First-principles data

| compound | symmetry | case | measured | functional | remark | result |
|---|---|---|---|---|---|---|
| (001)-oriented ZrPtGa2 surface | Pnma | film thickness 9.8 Å | - | HSE06 hybrid DFT | doubtful: it includes the strain energy of another functional's geometry | surface energy per unit area 1.99 J m⁻² |
| MgZn2O3 | Cc | - | MgZn2O3 (alloy, P63mc): band gap = 3.99 eV (film, optical transmission) | HISS | - | computed lowest direct bandgap 4.160 eV |
| NaAuO2 | Cmcm | (100) surface, 7.2 Å film | - | DFT (PBEsol) | - | CBM depth below vacuum 3.75 eV |
| Pd4In3 | R-3 | - | - | r2SCAN meta-GGA | - | electronic DOS in a window of about ±0.4 eV centered on the Fermi energy 0.352 states/eV per atom |
| Y4HfZr2O12 | P-1 | - | - | SevenNet-l3i5+D3(BJ) (machine-learned potential) | - | bulk modulus B0 162 GPa |
| KNa2PO3S | Cm | Se dopant on a S site, on 1 of 4 sublattice sites | - | SevenNet-0+D3(BJ) (machine-learned potential) | - | substitution energy 0.61 eV |
| Hf3Nb4C2N5 | Cm | neutral N vacancy (site 3 of 5), 42-atom cell, from the pure elements | - | PET-MAD-S 1.6 (machine-learned potential) | - | formation energy E_f 3.04 eV |
| (0001)-oriented Fe2Co2Ge surface | R-3m | film thickness 8.2 Å | - | PBEsol+DMFT | - | max. long-lived d moment (PM state) 2.669 μ_B; maximum instantaneous local moment of a d shell 2.813 μ_B |